First-principles data

GGA-PBE gives andalusite (Al2SiO5) a lattice constant a of 7.877 Å, a lattice constant b of 7.980 Å, a lattice constant c of 5.613 Å, a density of 3.050 g/cm³, a mean distance to the nearest neighbour of 1.717 Å and a shortest distance from O to its first shell of neighbours of 1.636 Å. In the lab, it shows a = 7.798, b = 7.903, c = 5.557 Å (298 K, diffraction, on the paper's own axes) and a density of 3.2 g/cm³ (andalusite, approximate). r²SCAN predicts that HfZrNb2O8 (Amm2, No. 38) (+2% biaxial strain in the (001) plane) has a lattice constant a of 3.637 Å, a lattice constant b of 7.270 Å, a lattice constant c of 10.14 Å, a density of 7.230 g/cm³, a mean distance to the nearest neighbour of 2.066 Å and a shortest distance from Hf to its first shell of neighbours of 2.067 Å. GGA-PBEsol gives L12 Fe3Ni (-1.2% biaxial strain in the (111) plane) a lattice constant a of 3.460 Å, a density of 9.073 g/cm³, a mean distance to the nearest neighbour of 2.434 Å, a shortest distance from Fe to its first shell of neighbours of 2.434 Å, a longest distance from Fe to its first shell of neighbours of 2.459 Å and a strain normal to the (111) plane of 0.356 %. GGA-PBE predicts that ScInAl2O6 (P-3m1, No. 164) has a lattice constant a of 3.269 Å, a lattice constant c of 11.82 Å, a density of 4.703 g/cm³ and a mean distance to the nearest neighbour of 1.942 Å.